formula	space group	system	theory	remark	result	expt.
Ba3SiO5	I4/mcm	-	r2SCAN	-	mean atomic volume 16.7 Å^3/atom	volume 16.62 Å³/atom (diffraction)
K2CaH3F	Immm	(001) biaxial strain, ε = +1%	r2SCAN	-	strain energy 0.835 meV/atom; mean in-plane stress (negative in compression) 0.677 GPa	-
Mg2CdHgTe4	Pm	-	MACE-MPA-0 (machine-learned potential)	-	polycrystalline transverse sound velocity 1.352 km s⁻¹; Debye temperature from elastic wave velocities 135.2 K	-
NiCo2Sn2	P3m1	-	PET-OMat-S (machine-learned potential)	-	compression modulus 127 GPa	-
Mg3AsClI2	Pm	-	GLLB-SC	doubtful	hole eff. mass (directional harmonic avg.) 0.655 m_e	-
YCoC2	Amm2	-	optB88-vdW	-	average DOS within approximately ±0.2 eV of the Fermi level 0.394 states/eV per atom; mean Fermi speed 2.285 10⁵ m/s	-
Y3Sc2InN6	P2/m	-	HSE06	-	ρ 5.822 g/cm³; mean nearest-neighbour distance 2.319 angstrom; unit-cell edge length a 5.787 angstrom; lattice parameter b 3.348 angstrom; c-axis lattice parameter 8.177 angstrom; lattice angle β of the conventional cell 90.12 degrees	-
TlSiS3	P-31m	(0001) biaxial strain, ε = +1.5%	vdW-DF3-opt1	-	lowest optical phonon frequency at Γ (imaginary shown as negative) 24.73 cm-1	-
KBeSb	P63/mmc	-	EV93	-	CBM effective mass 0.49 m_e	-
TaMoSe3Te	P3m1	-	rVV10	-	lowest optical phonon frequency at Γ (imaginary shown as negative) 19.74 cm-1	-
Ni2In2Ge	P-3m1	-	PBEsol	-	mean atomic volume 16.1 Å^3/atom	-
Ga8NP7	P-4m2	-	PET-OMat-S (machine-learned potential)	-	mean κ_lat (T = 300 K) 51.21 W/(m·K); phonon thermal conductivity κph in the plane normal to c at 300 K 52.22 W/(m·K); lattice thermal conductivity κL along c at 300 K 49.18 W/(m·K); κl,avg (300 K, no isotope scattering) 53.64 W/(m·K)	-
PdNiSn4	P4/mmm	at 2 GPa	r2SCAN	-	average DOS within approximately ±0.2 eV of the Fermi level 0.394 states/eV per atom	-
ZrPtAg	I4mm	-	HISS	-	theoretical E_gap 0.00 eV	-
Fe3Ge	Fm-3m	+3% biaxial strain in the (110) plane	HISS	doubtful: the cells may be in different spin or electronic states, so their differences needn't come from the stated change; without LO-TO splitting	ω_max(Γ) 301 cm-1	-
MgSc2Zr	P4mm	-	PET-MAD-S 1.6 (machine-learned potential)	-	E_form 0.03 eV per atom	-
molybdenum monoarsenide	P63/mmc	-	HSE06	-	theoretical E_gap 0.00 eV	-
Al2Se5	I4/m	+1% uniaxial strain along [100]	r2SCAN	without LO-TO splitting	ω_max(Γ) 416 cm-1	-
B2 rhodium aluminide	Pm-3m	(110) biaxial strain, ε = -1%	HSE03	-	theoretical E_gap 0.00 eV	-
Zn3CdAl2P2N8	P1	-	r²SCAN+SOC	-	E_form -0.74 eV per atom	-
Pb2Fe2OS2F2	I4/mmm	(001) biaxial strain, ε = -2%	PBEsol+DMFT	-	largest screened d-shell local moment in the paramagnetic phase 3.755 μ_B; largest unscreened (instantaneous) d-shell local moment 3.792 μ_B	-
Al2SiTe	I-42d	+1.5% shear, axes [001] and [100]	PET-OMat-S (machine-learned potential)	without LO-TO splitting	ω_max(Γ) 457 cm-1	-
wurtzite ZnS	P63mc	-1.5% uniaxial strain along [1-100]	HSE06	-	theoretical smallest direct gap 3.412 eV	unstrained ZnS (2H, P63mc): band gap 3.91 eV (2 K, gap at Gamma)
YMn2Ga2C	P4/mmm	-3% uniaxial strain along [100]	PBEsol+SOC	-	average DOS within approximately ±0.2 eV of the Fermi level 0.603 states/eV per atom; maximum site-projected spin moment 1.580 μ_B; maximum absolute site-resolved orbital moment m_orb 0.017 μ_B	-
NaAlPH	P63mc	at 7.5 GPa	r²SCAN0	-	theoretical smallest direct gap 4.759 eV	-
LuBiO4	C2/c	-	PBEsol	-	Debye temperature from elastic wave velocities 345.9 K	-
ZrMo2B2	I4/mmm	on the lattice of ZrV2B2	r2SCAN	-	c-axis resistivity–mean free path product 11.44 10⁻¹⁶ Ω m²	-
Mo2GaC MAX phase	P63/mmc	-1% biaxial strain in the (0001) plane	PBEsol	-	average DOS within approximately ±0.2 eV of the Fermi level 0.537 states/eV per atom; strain energy 1.804 meV/atom; mean in-plane stress (negative in compression) -2.404 GPa	-
antiperovskite Mn3InN	-	-	r²SCAN+SOC	-	total magnetic moment per atom 2.10 μB per atom	saturation moment per atom 0.618 μB (perovskite, ferromagnetic, per Mn atom)
MgAgCl3	R-3	-	PET-OMAD-S+D3(BJ) (machine-learned potential)	-	lowest optical phonon frequency at Γ (imaginary shown as negative) 33.85 cm-1	-
Ta3Mn2Fe	P4/mmm	in the unit cell of V3Mn2Fe	LDA	-	average DOS within approximately ±0.2 eV of the Fermi level 0.553 states/eV per atom; maximum site-projected spin moment 0.000 μ_B	-
HfCl4	I-42m	-	r²SCAN+D3(BJ)	-	mean atomic volume 31.4 Å^3/atom	HfCl4 (P2/c): volume 27.35 Å³/atom (diffraction)